Simulation summary

| Compound | Symmetry | Case | Method | Remark | Result | measured |
|---|---|---|---|---|---|---|
| WMoS4 | - | sheet | MACE-MPA-0 (machine-learned potential) | - | enthalpy of formation -0.86 eV per atom | - |
| ZrTa2C3 | C2/c | - | PET-MAD-S 1.6 (machine-learned potential) | - | energy relative to the Immm ordering 1.124 meV/atom | - |
| Ge1 Pd3 Si3 Zr1 | Pm | - | GGA-PBE | - | enthalpy of formation -0.41 eV per atom | - |
| TiCrO3 | R-3 | - | GGA-PBEsol | - | lattice parameter along the a axis 5.010 angstrom; lattice parameter c 13.51 angstrom; density 5.016 g/cm^3; mean nearest-neighbour distance 1.971 angstrom | - |
| B4 K1 Na7 O10 | P1 | - | GGA-PBE | - | enthalpy of formation -2.08 eV per atom | - |
| manganese aluminum phosphide (Mn2AlP) | P2_1 | - | LAK | - | calculated band gap Eg 0.00 eV | - |
| hafnium niobium nitride (Hf2Nb3N5) | I4/mmm | - | SCAN | doubtful: it includes the strain energy of another functional's geometry | enthalpy of formation -1.43 eV per atom | - |
| magnesium aluminum oxide (MgAl2O4) | I4/mmm | - | GGA-PBEsol | - | volume 9.9 Å^3/atom | MgAl2O4 (Fd-3m): volume 9.87 Å³/atom (diffraction) |
| O6 Si1 Zn2 Zr1 | R3 | - | MACE-MPA-0 (machine-learned potential) | without LO-TO splitting | highest phonon wavenumber at q = 0 (without LO–TO splitting) 740 cm-1 | - |
| aluminum tin oxide (Al2SnO5) | Pnma | - | GGA-PBEsol | - | enthalpy of formation -2.44 eV per atom | - |
| iron zinc silicide (Fe6ZnSi) | P2/m | - | GGA-PBE | - | volume 11.8 Å^3/atom | - |
| intermetallic ZrTi | Pm-3m | P = 10 GPa | rSCAN | - | average DOS within approximately ±0.2 eV of the Fermi level 1.758 states/eV per atom; average electron speed at the Fermi level 3.600 10⁵ m/s | - |
| scandium calcium tantalum oxide (ScCa2TaO6) | Pmm2 | - | MACE-MPA-0 (machine-learned potential) | - | incompressibility 103 GPa | - |
| Ca2 F1 N1 | P-3m1 | - | DFT-LDA | doubtful | directional harmonic mean hole mass ⟨1/mh*⟩⁻¹ 4.393 m_e | - |
| lanthanum bismuth aluminum oxide (LaBiAl2O6) | I-42m | +0.75% uniaxial deformation along [100] | r²SCAN | - | calculated smallest direct gap 3.093 eV | - |
| In3GaTeSe3 | P3m1 | +0.75% shear strain between [11-20] and [1-100] | HSE06@PBE | - | calculated band gap Eg 0.62 eV | - |
| niobium vanadium boride (Nb3VB4) | Pm | - | GGA-PBE | - | calculated band gap Eg 0.00 eV | - |
| sodium manganese vanadium fluoride (NaMnVF6) | P4_2nm | (001) biaxial strain, ε = -0.5% | LAK | - | largest local spin magnetic moment μ_spin 4.601 μB | - |
| gallium aluminum oxide (Ga3AlO6) | Cm | (001) plane strained biaxially by +3%, remaining dimensions unchanged | GGA-PBEsol | - | calculated smallest direct gap 2.197 eV | Al0.5Ga1.5O3 (alloy, monoclinic beta, C2/m): band gap 5.15 eV (film, XPS energy loss onset) |
| wurtzite CdS | P6_3mc | -0.8% uniaxial deformation along [11-20] | GGA-PBEsol | - | ΔE vs. the undeformed cell 0.290 meV/atom; uniaxial stress (tension positive) -0.401 GPa | - |
| As8 Ni4 Si1 | I4_1/a | - | GGA-PBE | - | volume 17.1 Å^3/atom | - |
| L12-ordered PtFe3 | - | - | GGA-PBEsol | - | enthalpy of formation -0.04 eV per atom | - |
| intermetallic Co2TiAl4 | Cm | -0.75% uniaxial deformation along [001] | r²SCAN | - | longest center-to-vertex distance in the Co coordination polyhedron 3.134 angstrom; mean transverse normal strain 0.251 % | - |
| Ga1 In1 S1 Te1 | Pm | (001) biaxial strain, ε = +1.6% | r²SCAN | - | directional harmonic mean hole mass ⟨1/mh*⟩⁻¹ 1.200 m_e | - |